rhombohedral LaAlS3 in R-3c, No. 167 ([1-100] axis strained uniaxially by +3%) was studied in HSE, where its unit-cell edge length a equals 6.873 angstrom, its c-axis length equals 15.40 angstrom, its density equals 4.239 g/cc, its average nearest-neighbor distance ⟨dNN⟩ equals 2.470 angstrom, its shortest bond length from S to its first coordination sphere equals 2.358 angstrom and its maximum first-shell S–neighbour separation r_max equals 2.447 angstrom.

orthorhombic ScTe2 in Immm, No. 71 was studied in r²SCAN, where its unit-cell edge length a equals 4.004 angstrom, its lattice constant b equals 5.967 angstrom, its c-axis length equals 13.84 angstrom, its density equals 6.030 g/cc, its average nearest-neighbor distance ⟨dNN⟩ equals 2.914 angstrom and its shortest bond length from Sc to its first coordination sphere equals 2.892 angstrom.

tetragonal Ce2MnRuSi2 in P-4m2, No. 115 was studied in GGA-PBEsol, where its unit-cell edge length a equals 4.142 angstrom, its c-axis length equals 6.523 angstrom, its density equals 7.307 g/cc and its average nearest-neighbor distance ⟨dNN⟩ equals 2.572 angstrom.

Y2S2Te in Immm was studied in HSE, where its unit-cell edge length a equals 4.191 angstrom, its lattice constant b equals 5.340 angstrom, its c-axis length equals 13.49 angstrom, its density equals 4.066 g/cc and its average nearest-neighbor distance ⟨dNN⟩ equals 2.790 angstrom.

triclinic C6H18N8O6S2 in P-1, No. 2 was studied in r2SCAN+D3(BJ), where its unit-cell edge length a equals 6.916 angstrom, its lattice constant b equals 7.127 angstrom, its c-axis length equals 7.817 angstrom, its density equals 1.686 g/cc and its average nearest-neighbor distance ⟨dNN⟩ equals 1.110 angstrom.

TaMnCo2 in P4/mmm (spins up-up-down) was studied in GGA-PBEsol, where its unit-cell edge length a equals 3.653 angstrom, its c-axis length equals 3.573 angstrom, its density equals 12.32 g/cc and its average nearest-neighbor distance ⟨dNN⟩ equals 2.550 angstrom.

monoclinic Fe3Ni7 in C2/m, No. 12 was studied in r²SCAN, where its unit-cell edge length a equals 12.76 angstrom, its lattice constant b equals 3.534 angstrom, its c-axis length equals 4.964 angstrom, its density equals 8.781 g/cc, its average nearest-neighbor distance ⟨dNN⟩ equals 2.463 angstrom and its conventional unit cell angle β equals 102.1 degrees.

monoclinic Sc4SnGeSe2 in P2/m, No. 10 was studied in r²SCAN, where its unit-cell edge length a equals 6.852 angstrom, its lattice constant b equals 3.918 angstrom, its c-axis length equals 6.951 angstrom, its density equals 4.979 g/cc, its average nearest-neighbor distance ⟨dNN⟩ equals 2.775 angstrom and its conventional unit cell angle β equals 109.0 degrees.

Within r²SCAN, hexagonal Hg3S2Se in P6_3mc, No. 186 (biaxially strained by +2% in the (0001) plane) is found to have a unit-cell edge length a of 4.342 angstrom, a c-axis length of 20.54 angstrom, a density of 7.378 g/cc, an average nearest-neighbor distance ⟨dNN⟩ of 2.610 angstrom, a shortest bond length from S to its first coordination sphere of 2.591 angstrom and a maximum first-shell S–neighbour separation r_max of 2.611 angstrom.

orthorhombic Ni5Sn in Cmmm, No. 65 (biaxially strained by +1% in the (001) plane) was studied in r²SCAN, where its unit-cell edge length a equals 3.713 angstrom, its lattice constant b equals 10.72 angstrom, its c-axis length equals 3.595 angstrom, its density equals 9.567 g/cc, its average nearest-neighbor distance ⟨dNN⟩ equals 2.480 angstrom and its shortest bond length from Ni to its first coordination sphere equals 2.428 angstrom.

tetragonal WO3 in P-42_1m, No. 113 (biaxially strained by +1.5% in the (110) plane) was studied in HSE, where its unit-cell edge length a equals 7.569 angstrom, its c-axis length equals 3.949 angstrom, its density equals 6.811 g/cc, its average nearest-neighbor distance ⟨dNN⟩ equals 1.783 angstrom, its shortest bond length from O to its first coordination sphere equals 1.752 angstrom and its maximum first-shell O–neighbour separation r_max equals 2.013 angstrom. As measured, unstrained WO3 (P21/c) has a density of 7.16 g/cm³.

rhombohedral MoSi4C5 in R3m, No. 160 was studied in r²SCAN, where its unit-cell edge length a equals 3.091 angstrom, its c-axis length equals 39.30 angstrom, its density equals 4.110 g/cc, its average nearest-neighbor distance ⟨dNN⟩ equals 1.899 angstrom, its shortest bond length from Si to its first coordination sphere equals 1.883 angstrom and its maximum first-shell Si–neighbour separation r_max equals 1.913 angstrom.

Within r2SCAN+D3(BJ), triclinic C4H4GaI3N2 in P-1, No. 2 (biaxially strained by -2.4% in the (010) plane) is found to have a unit-cell edge length a of 7.017 angstrom, a lattice constant b of 9.420 angstrom, a c-axis length of 9.220 angstrom, a density of 3.353 g/cc, an average nearest-neighbor distance ⟨dNN⟩ of 1.494 angstrom and a shortest bond length from C to its first coordination sphere of 1.081 angstrom. Experiment gives C4H4GaI3N2 (P-1) a = 7.149, b = 9.399, c = 9.517 Å (single crystal, 123 K, single-crystal X-ray diffraction, on the paper's own axes).

Within r2SCAN+D3(BJ), monoclinic Hf3Se4Te2 in C2/m, No. 12 is found to have a unit-cell edge length a of 14.70 angstrom, a lattice constant b of 3.823 angstrom, a c-axis length of 9.140 angstrom, a density of 7.480 g/cc, an average nearest-neighbor distance ⟨dNN⟩ of 2.708 angstrom and a conventional unit cell angle β of 106.9 degrees.

Within r²SCAN, monoclinic TaNb4Ru5 in P2/m, No. 10 (under 7.5 GPa) is found to have a unit-cell edge length a of 6.882 angstrom, a lattice constant b of 3.039 angstrom, a c-axis length of 7.395 angstrom, a density of 11.43 g/cc, an average nearest-neighbor distance ⟨dNN⟩ of 2.619 angstrom and a shortest bond length from Ta to its first coordination sphere of 2.612 angstrom.

tetragonal Al4BP5 in I-4m2, No. 119 was studied in HSE, where its unit-cell edge length a equals 3.702 angstrom, its c-axis length equals 27.07 angstrom, its density equals 2.449 g/cc and its average nearest-neighbor distance ⟨dNN⟩ equals 2.274 angstrom.

hexagonal diamond Si (biaxially strained by -2.4% in the (11-20) plane) was studied in r²SCAN, where its unit-cell edge length a equals 3.775 angstrom, its c-axis length equals 6.190 angstrom, its density equals 2.398 g/cc, its average nearest-neighbor distance ⟨dNN⟩ equals 2.315 angstrom, its shortest bond length from Si to its first coordination sphere equals 2.315 angstrom and its maximum first-shell Si–neighbour separation r_max equals 2.337 angstrom. Measurements on unstrained Si (phase not stated) find a density of 2.33 g/cm³ (p+ diffused layer). Measurements on unstrained Si (δ-Si, α-La type, P63/mmc) find a = 3.8, c = 6.28 Å (decompressed from β-Si).

Within r²SCAN, Hf8NiCo3 in P4/mmm (+0.75% biaxial strain in the (001) plane) is found to have a unit-cell edge length a of 3.191 angstrom, a c-axis length of 21.09 angstrom, a density of 12.86 g/cc, an average nearest-neighbor distance ⟨dNN⟩ of 2.760 angstrom, a shortest bond length from Hf to its first coordination sphere of 2.745 angstrom and a maximum first-shell Hf–neighbour separation r_max of 3.193 angstrom.

Within HSE, Be3N2 in P63/mmc (+1.5% biaxial strain in the (0001) plane) is found to have a unit-cell edge length a of 2.872 angstrom, a c-axis length of 9.652 angstrom, a density of 2.651 g/cc, an average nearest-neighbor distance ⟨dNN⟩ of 1.691 angstrom, a shortest bond length from N to its first coordination sphere of 1.658 angstrom and a maximum first-shell N–neighbour separation r_max of 1.822 angstrom. Experimentally, unstrained Be3N2 (β, P63/mmc) has a = 2.841, c = 9.693 Å. Experimentally, unstrained Be3N2 (β, hexagonal, P63/mmc) has a density of 2.71 g/cm³ (theoretical (X-ray) density).

triclinic GaAlSTeSe in P1, No. 1 was studied in r²SCAN, where its unit-cell edge length a equals 6.899 angstrom, its lattice constant b equals 8.025 angstrom, its c-axis length equals 10.51 angstrom, its density equals 4.154 g/cc, its average nearest-neighbor distance ⟨dNN⟩ equals 2.338 angstrom and its shortest bond length from Ga to its first coordination sphere equals 2.210 angstrom.

tetragonal Ta2Mn3Al in P4/mmm, No. 123 (biaxially strained by -2.4% in the (110) plane) was studied in GGA-PBEsol, where its unit-cell edge length a equals 3.028 angstrom, its c-axis length equals 8.564 angstrom, its density equals 11.72 g/cc, its average nearest-neighbor distance ⟨dNN⟩ equals 2.521 angstrom, its shortest bond length from Ta to its first coordination sphere equals 2.535 angstrom and its maximum first-shell Ta–neighbour separation r_max equals 3.028 angstrom.

TiW2Al5 in P4/mmm (-0.5% uniaxial strain along [110]) was studied in r²SCAN, where its unit-cell edge length a equals 3.859 angstrom, its c-axis length equals 8.117 angstrom, its density equals 7.563 g/cc, its average nearest-neighbor distance ⟨dNN⟩ equals 2.722 angstrom, its shortest bond length from Ti to its first coordination sphere equals 2.722 angstrom and its maximum first-shell Ti–neighbour separation r_max equals 2.802 angstrom.

tetragonal Ti5Ni3 in P4/mmm, No. 123 (biaxially strained by -1.2% in the (001) plane) was studied in r²SCAN, where its unit-cell edge length a equals 2.940 angstrom, its c-axis length equals 13.11 angstrom, its density equals 6.089 g/cc, its average nearest-neighbor distance ⟨dNN⟩ equals 2.592 angstrom, its shortest bond length from Ti to its first coordination sphere equals 2.543 angstrom and its maximum first-shell Ti–neighbour separation r_max equals 3.435 angstrom.

Within r²SCAN, hexagonal Hf5Ge3 in P6_3/mcm, No. 193 (under 8 GPa) is found to have a unit-cell edge length a of 7.820 angstrom, a c-axis length of 5.418 angstrom, a density of 12.85 g/cc, an average nearest-neighbor distance ⟨dNN⟩ of 2.687 angstrom, a shortest bond length from Ge to its first coordination sphere of 2.679 angstrom and a maximum first-shell Ge–neighbour separation r_max of 3.206 angstrom. In the lab, Hf5Ge3 (hexagonal, P63/mcm) at ambient pressure shows a = 7.88, c = 5.53 Å.